DFT results

compound & space group & case & method & remark & result & observed \\
\hline
Zr$_2$SnPt intermetallic & Amm2 & superlattice with 1/1 periodicity & DFT-HSE06 & - & density of states within about 0.4 eV of the Fermi energy 0.745 states/eV per atom & - \\
MnSeTe & - & freestanding sheet, 2L, parallel, top-layer Se over bottom-layer Mn & mTASK & doubtful & work function Φ 4.62 eV & - \\
LaCoGa$_2$Bi intermetallic & P4/mmm & - & DFT-PBEsol & - & ΔE$_f$ -0.43 eV atom⁻¹ & - \\
Au$_2$Zn$_3$Cu$_3$ intermetallic & Pmmn & superlattice with 2/2 periodicity & DFT-r2SCAN & - & density of states within about 0.4 eV of the Fermi energy 0.276 states/eV per atom & - \\
Cr3Mo3Ge2 & R-3 & 2 + 2 superlattice & DFT-PBEsol & - & V/N 13.3 Å³/atom & - \\
La$_2$Ir$_3$NiAs$_2$P$_2$ & P2 & superlattice with 2/2 periodicity & MACE-MPA-0 (machine-learned potential) & - & bulk modulus B$_0$ 131 GPa & - \\
niobium selenide Nb$_2$Se$_3$ & P2$_1$/m & - & DFT-HSE06 & - & calculated bandgap 0.00 eV & band gap = 0 eV (a metal, no gap) \\
lanthanum niobium oxide LaNbO$_4$ & Cmc2$_1$ & - & DFT-r2SCAN & - & ρ 5.991 g cm⁻³; mean nearest-neighbour distance 2.016 Å; a-axis lattice constant 3.945 Å; unit-cell edge length b 14.64 Å; c-axis length 5.678 Å; average distance between Nb and its 6 nearest neighbours 1.995 Å & LaNbO4 (monoclinic, C2/c): density = 5.906 g/cm³ (powder, X-ray density, XRD unit cell) \\
PdCuTe4 & P2/m & - & HSEsol & - & V/N 23.6 Å³/atom & - \\
Te$_2$As$_2$S & - & freestanding sheet, 2L, parallel, top-layer Te over bottom-layer S & rVV10 & - & bilayer binding energy 0.421 J m⁻² & - \\
In & R-3m & - & DFT (LDA) & - & calculated bandgap 0.00 eV & In (I4/mmm): band gap = 0 eV (a metal, no gap) \\
Hf$_2$Ti$_2$Te$_3$Se$_3$ & Pm & superlattice with 1/1 periodicity & SevenNet-l3i5 (machine-learned potential) & - & ΔE$_f$ -0.99 eV atom⁻¹ & - \\
NpGa2 & P6/mmm & - & r²SCAN-L & - & magnetic moment 1.27 Bohr magnetons per atom & - \\
Sr$_2$AlInBi$_4$ intermetallic & P4/mmm & superlattice with 1/1 periodicity & DFT-HSE06 & doubtful: the k-mesh, or the interpolation on it, may be too coarse & density of states within about 0.4 eV of the Fermi energy 0.427 states/eV per atom & - \\
HfSc2Au & P4/mmm & - & rSCAN & - & calculated bandgap 0.00 eV & - \\
lead germanide PbGe$_5$ & P2$_1$/m & - & r²SCAN+SOC & doubtful: it includes the strain energy of another functional's geometry & ΔE$_f$ 0.14 eV atom⁻¹ & - \\
TaIr & P4/mmm & - & DFT-PBEsol & - & density of states within about 0.4 eV of the Fermi energy 0.741 states/eV per atom & - \\
hafnium manganese arsenide HfMn$_2$As$_2$ & I4/mmm & - & RPA@r²SCAN & - & ΔE$_f$ -0.28 eV atom⁻¹ & - \\
SnPbSb2O4ICl & Cm & 2 + 2 superlattice & DFT-PBEsol & - & static ε$_r$ 39.7 & - \\
zirconium ruthenium germanide ZrRu$_2$Ge$_2$ & I4/mmm & - & PET-OMAD-S (machine-learned potential) & - & elastic stiffness constant C$_{44}$ 43.68 GPa; frequency of the highest optical mode at Γ in the computed cell 308.9 cm^-1; Hill-averaged Poisson ratio 0.367; longitudinal acoustic velocity (polycrystalline average) 5.166 km s⁻¹; transverse sound velocity v$_t$ of the polycrystalline aggregate 2.365 km s⁻¹; Debye temperature from elastic constants 313.0 K & - \\
CaMgLa$_2$Ga$_8$ intermetallic & P-4m2 & superlattice with 2/2 periodicity & HSE12 & - & calculated bandgap 0.00 eV & - \\
SrCaAgMg intermetallic & Pm & superlattice with 1/1 periodicity & r²SCAN+D3(BJ) & - & V/N 31.8 Å³/atom & - \\
Sb$_2$SSe$_2$ & - & freestanding sheet & r²SCAN+D4 & - & electron affinity 4.78 eV & - \\
cobalt nickel silicide CoNiSi$_2$ & Pmn2$_1$ & superlattice with 2/2 periodicity & PET-OMat-S (machine-learned potential) & - & V/N 11.9 Å³/atom & - \\
hafnium zinc nitride Hf$_2$ZnN & R-3m & - & PET-OMAD-S (machine-learned potential) & - & bulk modulus B$_0$ 147 GPa & - \\
ZnSnGePAs & P1 & - & HISS & - & V/N 21.7 Å³/atom & - \\
TaTi intermetallic & P-6m2 & superlattice with 1/1 periodicity & DFT (LDA) & - & calculated bandgap 0.00 eV & - \\
NbSeSH & R3m & 1 + 1 superlattice & rVV10 & - & bulk modulus B$_0$ 56 GPa & - \\
Ba2AgIrS4 & C2/m & 1 + 1 superlattice & DFT (LDA) & doubtful: it includes the strain energy of another functional's geometry & ΔE$_f$ -1.10 eV atom⁻¹ & - \\
Mg$_2$SnGeO$_6$ & C2/m & superlattice with 1/1 periodicity & DFT (LDA) & - & V/N 9.7 Å³/atom & - \\
LuSe & P63/mmc & - & MS-PBEl & - & density of states within about 0.4 eV of the Fermi energy 0.338 states/eV per atom & - \\
Co$_2$PtPdCuSi & P-4m2 & superlattice with 4/4 periodicity & DFT-PBEsol & - & V/N 13.9 Å³/atom & - \\